At the PET-OMat-S (machine-learned potential) level, K2PtC2 (P-3m1) (remark: without LO-TO splitting) shows a highest-frequency Γ mode without LO–TO splitting of 1826 cm^-1. In experiments on it, the highest zone-centre phonon is 1840 cm⁻¹ (powder, Raman).

At the rigid-ion Morse (force field) level, BaAl2ZrO6 (R32) (at 4 GPa) (remark: without LO-TO splitting) shows a highest-frequency Γ mode without LO–TO splitting of 891 cm^-1.

At the PET-OMAD-S (machine-learned potential) level, YGaAlN3 (C2/m) (remark: without LO-TO splitting) shows a highest-frequency Γ mode without LO–TO splitting of 788 cm^-1.

According to PET-MAD-S 1.6 (machine-learned potential), Si8CGe7 (C2) (remark: without LO-TO splitting) has a highest-frequency Γ mode without LO–TO splitting of 629 cm^-1.

According to PBE, hexagonal close-packed Sr (remark: without LO-TO splitting) has a highest-frequency Γ mode without LO–TO splitting of 90 cm^-1.

At the MACE-MPA-0 (machine-learned potential) level, LaSbO3 (P21/m) (on the lattice of LaAsO3) (remark: without LO-TO splitting) shows a highest-frequency Γ mode without LO–TO splitting of 672 cm^-1.

According to MACE-MPA-0 (machine-learned potential), ZrRuGe2Si2 (C2) (remark: without LO-TO splitting) has a highest-frequency Γ mode without LO–TO splitting of 301 cm^-1.

According to PET-MAD-S 1.6 (machine-learned potential), Zr4GeBi7 (Pm) (remark: without LO-TO splitting) has a highest-frequency Γ mode without LO–TO splitting of 191 cm^-1.

According to PET-MAD-S 1.6 (machine-learned potential), Ge5Si (P3m1) (-1% (0001) biaxial strain) (remark: without LO-TO splitting) has a highest-frequency Γ mode without LO–TO splitting of 396 cm^-1.

At the EAM (force field) level, TiW (Cmmm) (+0.8% (010) biaxial strain) (remark: without LO-TO splitting) shows a highest-frequency Γ mode without LO–TO splitting of 274 cm^-1.

According to vdW-DF-C09, NiCl2 (R-3m) (on the lattice of NiBr2) (remark: without LO-TO splitting) has a highest-frequency Γ mode without LO–TO splitting of 254 cm^-1.

At the SevenNet-0 (machine-learned potential) level, Sr2WTeO8 (I-4) (remark: without LO-TO splitting) shows a highest-frequency Γ mode without LO–TO splitting of 852 cm^-1.

At the PET-OMat-S+D3(BJ) (machine-learned potential) level, PbZnNCl (P3m1) (remark: without LO-TO splitting) shows a highest-frequency Γ mode without LO–TO splitting of 701 cm^-1.

At the r2SCAN level, Hf2ZrTiO8 (C222) (remark: without LO-TO splitting) shows a highest-frequency Γ mode without LO–TO splitting of 836 cm^-1.

According to r2SCAN, CuAl5 (P-3m1) (-3% uniaxial deformation along [0001]) (remark: without LO-TO splitting) has a highest-frequency Γ mode without LO–TO splitting of 363 cm^-1.

According to SevenNet-0+D3(BJ) (machine-learned potential), HgCdZnTe3 (P3m1) (remark: without LO-TO splitting) has a highest-frequency Γ mode without LO–TO splitting of 166 cm^-1.

According to PET-OMAD-S (machine-learned potential), ordered In0.25Ga0.75Sb (Pmm2) (remark: without LO-TO splitting) has a highest-frequency Γ mode without LO–TO splitting of 212 cm^-1.

According to PBE+D3, ordered HgS0.5Te0.5 (P-4m2) (remark: without LO-TO splitting) has a highest-frequency Γ mode without LO–TO splitting of 210 cm^-1.

According to PET-MAD-S 1.6 (machine-learned potential), InAl3 (P-6m2) (remark: without LO-TO splitting) has a highest-frequency Γ mode without LO–TO splitting of 315 cm^-1.

According to PET-OMat-S (machine-learned potential), In8N7As (Fmm2) (remark: without LO-TO splitting) has a highest-frequency Γ mode without LO–TO splitting of 516 cm^-1.

At the PET-OMAD-S (machine-learned potential) level, Lu3ZrP4 (Pm-3m) (remark: without LO-TO splitting) shows a highest-frequency Γ mode without LO–TO splitting of 298 cm^-1.

At the PET-OMat-S (machine-learned potential) level, Na5AlSe2S2 (P21) (remark: without LO-TO splitting) shows a highest-frequency Γ mode without LO–TO splitting of 410 cm^-1.

According to PET-OMat-S (machine-learned potential), TaSi3C4 (P3m1) (remark: without LO-TO splitting) has a highest-frequency Γ mode without LO–TO splitting of 816 cm^-1.

At the MACE-MPA-0+D3(BJ) (machine-learned potential) level, ordered YSc0.5In0.5N2 (P2/m) (-0.5% (010) biaxial strain) (remark: without LO-TO splitting) shows a highest-frequency Γ mode without LO–TO splitting of 578 cm^-1.